Computed values

Calculations on zinc-blende GeC [F-43m] with AFQMC yield an atomic volume of 11.9 Å³ per atom.
Calculations on Mo6B3C [Amm2, no. 38] with vdW-DF yield an atomic volume of 11.7 Å³ per atom.
Calculations on SrBrI [C2/m, no. 12] with vdW-DF yield an atomic volume of 42.1 Å³ per atom.
With MS0, we obtain for HgTe [P4_2/mnm, no. 136] an atomic volume of 36.2 Å³ per atom. Measurements on HgTe (F-43m) find a volume of 33.70 Å³/atom (diffraction).
Calculations on MgCdZn3S5 [R3m, no. 160] with SevenNet-0 (machine-learned potential) yield an atomic volume of 21.9 Å³ per atom.
With HISS+SOC, we obtain for Nb6PtGa [Pm-3, no. 200] an atomic volume of 17.0 Å³ per atom.
With MACE-MPA-0 (machine-learned potential), we obtain for CuAl5O8 [F-43m, no. 216] an atomic volume of 9.6 Å³ per atom.
With r2SCAN, we obtain for RuPdP [F-43m, no. 216] an atomic volume of 14.3 Å³ per atom.